Calculated properties

YTaO4 (C2/m)
functional: GGA-PBEsol
calculated energy gap: 3.76 eV
expt.: YTaO4 (phase not stated): optical gap = 5.1 eV (absorbance spectrum)

tetragonal MgO$_{4}$W (#141)
functional: DFT-LDA
remark: doubtful: it includes the strain energy of another functional's geometry
formation energy: -2.60 eV per atom
expt.: MgO4W (P2/c): formation enthalpy = -1517 kJ/mol (298 K)

Cd3PAs (Cmme)
functional: PET-OMAD-S (machine-learned potential)
remark: without LO-TO splitting
highest optical phonon frequency at Γ: 249 cm^-1

trigonal PdPtSi (#156), sheared by +1.5% between the [1-100] and [0001] axes
functional: GGA-PBE
average DOS within approximately ±0.2 eV of the Fermi level: 0.284 states/eV per atom
strain energy: 0.893 meV atom⁻¹
shearing stress: 1.234 GPa

trigonal MoS$_{2}$Se$_{2}$Ti (#156)
functional: PBE+D3(BJ)
cell volume per atom: 19.0 A^3/atom

tetragonal MnNa$_{2}$Sb$_{2}$Zn (#115), under biaxial strain of +3% in the (001) plane
functional: GGA-PBE
perpendicular strain ε$_{⊥}$ along the (001) normal: -2.100 %

rhombohedral GaO$_{4}$ScZn (#160)
functional: GGA-PBEsol
formation energy: -2.43 eV per atom

orthorhombic O$_{5}$W$_{2}$ (#65), under biaxial strain of +0.5% in the (001) plane
functional: rev-vdW-DF2
cell volume per atom: 13.2 A^3/atom

rhombohedral GaInO$_{3}$ (#148), uniaxial strain ∥ [0001]: -0.8%
functional: GGA-PBEsol
calculated minimum vertical band gap: 1.955 eV
expt.: unstrained GaInO3 (β-Ga2O3 type, C2/m): band gap = 3.3 eV (approximate)

spinel CdSe$_{4}$Y$_{2}$
functional: HSE06@PBE
calculated minimum vertical band gap: 1.476 eV

Li2Mn3GaO8 (R-3m), +2.25% shear strain between [11-20] and [0001]
functional: PET-OMat-S (machine-learned potential)
strain energy: 0.921 meV atom⁻¹
shearing stress: 1.265 GPa

hexagonal In (#194)
functional: DFT-LDA
remark: doubtful
average DOS within approximately ±0.2 eV of the Fermi level: 0.436 states/eV per atom
mean Fermi speed: 12.25 10⁵ m/s

trigonal Mo$_{3}$NbS$_{4}$Se$_{4}$ (#156), under biaxial strain of +3% in the (0001) plane
functional: GFN1-xTB (tight binding)
remark: doubtful: it relaxed to a cell whose proportions differ from the given one's by over 8%
cell volume per atom: 19.2 A^3/atom

Ta2VN3 (P-6m2)
functional: GGA-PBE
average DOS within approximately ±0.4 eV of the Fermi level: 0.404 states/eV per atom

In2Ga3TiSb6 (Pmm2)
functional: GGA-PBEsol
formation energy: 0.00 eV per atom

tetragonal CNNbZr (#99), uniaxial strain ∥ [001]: +3%
functional: GGA-PBE
mean transverse normal strain: -0.493 %

LaMn4Al8 (I4/mmm), -1.5% biaxial strain in the (001) plane
functional: GGA-PBEsol
perpendicular strain ε$_{⊥}$ along the (001) normal: 0.598 %

GeO$_{3}$Zn ilmenite, under biaxial strain of +0.5% in the (10-10) plane
functional: HSE06@PBE
calculated minimum vertical band gap: 3.989 eV

Cd3Zn4S4Se3 (R3m)
functional: Stillinger-Weber (force field)
remark: without LO-TO splitting
highest optical phonon frequency at Γ: 444 cm^-1

cubic Fe$_{4}$N (#221), [001] axis strained by +1%, remaining dimensions unchanged
functional: rSCAN
average DOS within approximately ±0.2 eV of the Fermi level: 0.589 states/eV per atom
spin polarization around the Fermi energy: -70.32 %
maximum site-projected spin moment: 3.048 μ_B
expt.: unstrained Fe4N (E2_1 cubic, Pm-3m): ordered moment = 2.01 μB (for Fe, 3c site)

monoclinic C$_{4}$Ge$_{4}$Nb$_{3}$Si$_{5}$ (#6)
functional: GGA-PBE
average DOS within approximately ±0.4 eV of the Fermi level: 0.337 states/eV per atom

orthorhombic AgCu$_{2}$Sn (#38), under biaxial strain of +0.75% in the (100) plane
functional: PET-MAD-S 1.6 (machine-learned potential)
cell volume per atom: 15.9 A^3/atom

tetragonal GaN$_{3}$Y$_{2}$ (#139)
functional: GGA-PBEsol
bulk modulus B: 164 GPa

orthorhombic Ge$_{2}$HfPt (#31), under biaxial strain of -2% in the (001) plane
functional: PET-OMAD-S (machine-learned potential)
strain energy: 6.673 meV atom⁻¹
avg. in-plane stress (+ = tension): -3.133 GPa

hexagonal ordered MgTe$_{0.5}$Se$_{0.5}$ (#187)
functional: GGA-PBE
electron effective mass m*: 0.32 m_e

hexagonal BeSiZr (#194), under biaxial strain of -0.75% in the (10-10) plane
functional: CHGNet 0.3.0 (machine-learned potential)
strain energy: 0.848 meV atom⁻¹
avg. in-plane stress (+ = tension): -1.264 GPa

trigonal ordered In$_{0.5}$Ga$_{0.5}$N (#156), uniaxial strain ∥ [0001]: +1%
functional: GLLB-SC
calculated minimum vertical band gap: 0.843 eV
expt.: In0.5Ga0.5N (alloy, wurtzite, P63mc): band gap = 1.75 eV (film, 295 K, optical absorption)

orthorhombic Se$_{4}$SnTi (#65)
functional: PET-OMat-S (machine-learned potential)
remark: without LO-TO splitting
highest optical phonon frequency at Γ: 246 cm^-1

monoclinic ordered Ga$_{0.8}$Al$_{0.2}$P (#8)
functional: PET-OMat-S+D3(BJ) (machine-learned potential)
formation energy: -0.44 eV per atom

orthorhombic O$_{3}$SrTi (#38), uniaxial strain ∥ [001]: +1.5%
functional: r²SCAN
cell volume per atom: 12.1 A^3/atom
expt.: unstrained O3SrTi (Pm-3m): volume = 11.85 Å³/atom (diffraction)

Al2SeS (P-6m2)
functional: PBE+D3(BJ)
ρ$_{calc}$: 2.993 g/cm^3
mean NN distance: 2.382 Å
a: 3.636 Å
mean Al-site bond distance (CN = 4): 2.428 Å

orthorhombic O$_{4}$RuTi (#65), under biaxial strain of +1.5% in the (100) plane
functional: GGA-PBE
calculated energy gap: 0.00 eV